| formula | space group | case | method | remark | result | observed |
|---|---|---|---|---|---|---|
| Mo2Ta3Sb2 | I4/mmm | - | r2SCAN meta-GGA | - | mass density 11.43 g cm⁻³; formation energy ΔEcp relative to the most competing phases 72 meV/atom; cohesive energy (E_coh) 5.87 eV per atom; DOS at the Fermi level 0.53 per eV per atom | - |
| Ti4PdZnGa10 | P4/mmm | (221) surface | r2SCAN meta-GGA | - | molecular H2 adsorption energy (DFT, r2SCAN) -0.44 eV | - |
| Al9Nb2Zr4Mg2Sc2 | P-6m2 | - | r2SCAN meta-GGA | - | average energy of a set of vacancies 1.92 eV | - |
| Li6CdZn5V5SbO24 | P1 | - | DFT (PBEsol) | - | mean atomic volume 13.4 Å³/atom | - |
| (110)-oriented SnCdRhLi surface | F-43m | - | r2SCAN meta-GGA | on (110), nearest to Rh | activation barrier Ea for dissociative adsorption of H2(g) calculated with the r2SCAN functional 0.11 eV | - |
| Mo3La2O12 | C2/c | - | HSE06 hybrid DFT | - | computed E_gap 5.26 eV | band gap 3.6 eV (crystalline Mo3La2O12 with isolated MoO4 tetrahedra, powder, diffuse reflectance) |
| RhInNiMgO6 | R3 | - | r2SCAN meta-GGA | - | E_f -1.53 eV per atom | - |
| FeSi-type RuSi | P213 | - | r2SCAN meta-GGA | - | bulk modulus B 223 GPa | - |